DFT results

formula & symmetry & case & theory & remark & result & lab value \\
\hline
orthorhombic Cr3C2 (chrome carbide) & Pnma, #62 & - & OFR2 & - & μ_spin(Cr) 0.00 μ_B; μ_spin(C) 0.00 μ_B & - \\
NaCl-type cesium hydride & - & - & vdW-DF3-opt2 & - & C33 28.4 GPa; C44 4.9 GPa; C66 4.9 GPa & - \\
rhombohedral Cr2O3 (chromium(III) oxide) & R-3c, #167 & - & LDA & - & G (polycrystalline average) 87.1 GPa; orientation-averaged Young's modulus 232 GPa; Poisson's ratio (polycrystalline average) 0.330; C11 281 GPa; C12 153 GPa; C13 217 GPa & shear modulus = 129 GPa, Young's modulus = 283 GPa (bulk oxide), Poisson's ratio = 0.276 (α-Al2O3 type (trigonal), single crystal, 293 K, Hill average, ultrasonic pulse), C11 = 374 GPa (eskolaite, 298 K), C12 = 148 GPa (single crystal), C13 = 175 GPa (eskolaite, 298 K) \\
Eu3Fe5O12 & Ia-3d & - & HSE06 & - & cell parameter a 12.483 angstrom & a = 12.498 Å (garnet) \\
LaPO4 & P21/c & - & HSE06 & - & C33 166 GPa; C44 47.0 GPa; C66 47.3 GPa & - \\
cubic BLi2Pd3 & P4_332, #212 & - & HSE06 & - & cell parameter a 6.771 angstrom & a = 6.753 Å (diffraction) \\
WTe2 & Pmn21 & - & vdW-DF3-opt2 & - & cell parameter a 3.497 angstrom; lattice parameter b 6.281 angstrom; c-axis length 14.126 angstrom & a = 3.496, b = 6.282, c = 14.073 Å (orthorhombic Td, earlier experimental lattice parameter, on the paper's own axes) \\
Hf5Sn3 & P63/mcm & - & optB88-vdW & - & cell parameter a 8.417 angstrom; c-axis length 5.709 angstrom & a = 8.376, c = 5.737 Å (diffraction) \\
monoclinic CsLaO12P4 & P2_1, #4 & - & r²SCAN+D3 & - & ΔH_f -2.69 eV/atom & - \\
orthorhombic Ba2In2Se5 & Pbca, #61 & - & PBE+D3 & - & cell parameter a 12.236 angstrom; lattice parameter b 13.621 angstrom; c-axis length 13.133 angstrom & a = 12.225, b = 13.657, c = 13.182 Å (diffraction, on the paper's own axes) \\
CsErZnTe3 & Cmcm & on the r2SCAN+rVV10 structure & r²SCANh & 4f levels left out & calculated band gap E_g 2.23 eV & band gap = 2.12 eV (approximate value) \\
Sc5Sn3 & P63/mcm & - & r²SCAN & - & cell parameter a 8.424 angstrom; c-axis length 6.094 angstrom & a = 8.35, c = 6.055 Å (diffraction) \\
rutile SnO2 & P42/mnm & on the r2SCAN structure & B3LYP & - & calculated band gap E_g 3.08 eV & band gap = 3.5 eV (rutile) \\
monoclinic ICl (iodine chloride) & P2_1/c, #14 & - & vdW-DF-cx & - & ΔH_f -0.24 eV/atom & formation enthalpy = -8.44 kcal/mol (α, 298 K) \\
monoclinic Bi3ClO4 & C2/c, #15 & - & optB88-vdW & - & calculated direct band gap 2.44 eV & - \\
SbF3 & Ama2 & - & r²SCAN+rVV10, corrected for spin-orbit coupling & - & ΔH_f -2.50 eV/atom & formation enthalpy = -915.5 kJ/mol, or -2.372 eV/atom (orthorhombic, 298 K) \\
tetragonal ZrO2 (zirconium dioxide) & P4_2/nmc, #137 & - & r²SCAN+D4 & - & ΔH_f -3.77 eV/atom & ZrO2 (α, monoclinic, P21/c): formation enthalpy = -263.04 kcal/mol (single crystal, 298.15 K) \\
inverse spinel NFO & Imma, #74 & - & PBEsol, at 300 K with vibrations, on the crystal relaxed again in that & - & mean atomic volume 9.9 A^3/atom & - \\
3C-SiC & F-43m & - & r²SCAN & - & low-frequency dielectric constant 9.7 & static permittivity = 9.7 (3C, 298 K) \\
GdRh2Si2 & I4/mmm & - & revPBE & in its own antiferromagnetic order & magnetic moment 0.00 Bohr magnetons per atom & - \\
Y3Ga5O12 & Ia-3d & - & rVV10 & - & longitudinal sound velocity 6.89 km/s; transverse elastic wave velocity 3.79 km/s; Debye temperature θ_D 548 K & Debye temperature = 585 K (garnet, from elastic constants) \\
mcconnellite (cuprous chromite) & - & - & revTPSS & - & μ_spin(Cr) 2.31 μ_B & ordered moment = 2.8 μB (for Cr, give or take 0.2, the largest moment of an elliptical helix, at 5 K, by neutron diffraction, on a single crystal) \\
rhombohedral In2S5Zn2 & R3m, #160 & on the r2SCAN+rVV10 structure & HSE06 with spin-orbit coupling & - & calculated band gap E_g 0.84 eV & band gap = 2.5 eV (IIIa, 300 K, direct, E perpendicular to c, reflection) \\
cubic sodium sulphide & - & - & revPBE+D3 & - & mean atomic volume 22.0 A^3/atom & volume = 23.39 Å³/atom (diffraction) \\
titanium tin carbide MAX phase & P6_3/mmc, #194 & - & r²SCAN+rVV10 & - & atomisation energy per atom 6.09 eV/atom & - \\
rock-salt SrO & Fm-3m & on the r2SCAN structure & r²SCAN with independent particles and r²SCAN's gap, at 589 nm & - & refractive index n 1.94; birefringence δ 0.000 & refractive index = 1.87 (at 589.3 nm, 293 K) \\
CsCuS6 & P-1 & - & SCAN & - & ΔH_f -0.41 eV/atom & - \\
rocksalt terbium mononitride & - & - & vdW-DF2 & - & mean atomic volume 16.0 A^3/atom & volume = 15.01 Å³/atom (diffraction) \\
Ti3GeC2 & P63/mmc & - & BLYP & without LO-TO splitting & ω_max(Γ) 628 cm-1 & highest zone-centre phonon = 664 cm⁻¹ (highest Raman-active mode, A1g, Raman spectroscopy) \\
Na3Li(SO4)2·6H2O & R3c & - & PBEsol & - & mean atomic volume 9.6 A^3/atom & - \\
orthorhombic CaNb2O6 (calcium metaniobate) & Pbcn, #60 & on the r2SCAN structure & r²SCAN with independent particles and HSE06's gap, where absorption reaches 1 per μm & by direct transitions alone, 0.11 eV above the indirect gap & calculated E_g (optical) 5.45 eV & - \\
yttrium aluminum garnet (Y3Al5O12) & - & - & PBE+D3 & the highest of several & wavenumber of the LO mode at the zone centre 835 cm-1 & - \\